Calculated properties

- InN2Sc (C2/m, #12): PET-OMat-S (machine-learned potential) lowest optical-branch frequency at the BZ center (negative for an imaginary mode) 119.8 cm-1
- As2MgSn (R3m, #160), (11-20) surface plane, 8.6 Å film: PBEsol nearest-neighbor distance averaged over all atoms 2.555 Å, extent of the slab's atomic coordinates along the surface normal 7.417 Å, shortest interatomic distance 2.490 Å
- EuS (Fm-3m), (110) surface, 12.1 Å film: r2SCAN total magnetic moment per atom 3.50 μB per atom
- AsSZn (Pnma, #62), (010) surface plane, 7.4 Å film: r2SCAN valence band maximum below the vacuum level 4.98 eV
- GeSiC (Imm2), (010) surface, 5.1 Å film: PBEsol surface energy γ 1.66 J/m^2
- BiSb (R3m), (11-20) surface, 4.4 Å film: PET-MAD-S 1.6+D3(BJ) (machine-learned potential) surface energy γ 0.38 J/m^2
- GeSb2SnTe5 (Cm, #8): PBE lowest optical-branch frequency at the BZ center (negative for an imaginary mode) -61.32 cm-1
- Ge5SSeTe3 (Cm, #8), (010) surface plane, 8.2 Å film: HSE06 calculated band gap 1.32 eV
- Ge4H, two-dimensional crystal, with Cl for the outermost H: r2SCAN E_vac − E_CBM 5.79 eV
- rutile magnesium difluoride: PBEsol volume 10.9 A^3/atom [experimental value: volume = 10.73 Å³/atom (diffraction)]
- AsNbSi (P4/nmm, #129), (100) surface plane, 3.5 Å film: r2SCAN (remark: doubtful: it includes the strain energy of another functional's geometry) surface energy γ 1.90 J/m^2
- CdN2Si (R3m, #160): PBE length of lattice vector a 3.169 Å, c lattice constant 17.32 Å
- rock-salt ScN (Fm-3m), S substituting for N, 1 in 16: PBE density of states within about 0.4 eV of the Fermi energy 0.072 states/eV per atom
- 3R graphite (carbon), substitutional nitrogen atom, 1 in 32: LDA (remark: doubtful: it includes the strain energy of another functional's geometry) substitution energy 0.20 eV
- rock-salt hafnium monocarbide: PBEsol density of states within about 0.4 eV of the Fermi energy 0.140 states/eV per atom
- InMo3Te3 (P63/m, #176): PET-OMAD-S (machine-learned potential) modulus of rigidity (Hill average) 23.17 GPa, Hill-averaged Young's modulus 57.49 GPa, single-crystal elastic constant C11 45.87 GPa, single-crystal elastic constant C12 19.51 GPa, single-crystal elastic constant C13 18.68 GPa, single-crystal elastic constant C33 175.2 GPa